Computed values

crystal	symmetry	case	experimental value	functional	remark	result
trigonal cobalt nickel silicide Co2NiSi6	P-3m1	at 16 GPa	-	PBEsol	-	density of states within about 0.2 eV of the Fermi level 0.203 states/eV per atom
CrVO4-type PVO4	-	no spin	PVO4 (Cmcm): volume = 10.65 Å³/atom (diffraction)	r²SCAN	-	volume 10.1 Å³/atom
Zn2HfZrO6	P4/mmm	-	-	PBE	-	formation energy -1.91 eV/atom
orthorhombic niobium molybdenum nitride Nb7MoN8	Pmm2	-	-	MACE-MPA-0 (machine-learned potential)	without LO-TO splitting	highest zone-center phonon frequency 597 cm-1
molybdenum sulfide MoS2	-	2D sheet, +2.4% biaxial strain in its plane	-	RPBE	-	electron affinity 4.58 eV
trigonal barium strontium tantalum oxide Ba3SrTa2O9	P-3m1	+1% biaxial strain in the (11-20) plane	-	PBEsol	-	hole mass (harmonic mean over directions) 1.562 m_e; energy relative to the unstrained cell 1.545 meV/atom; mean in-plane stress, positive in tension 1.749 GPa
rock-salt PbSe	Fm-3m	-	volume = 28.45 Å³/atom (120 K, diffraction)	PBEsol	-	volume 28.4 Å³/atom
In4TeSeS2	Pm	-	-	PBEsol	-	calculated band gap 0.47 eV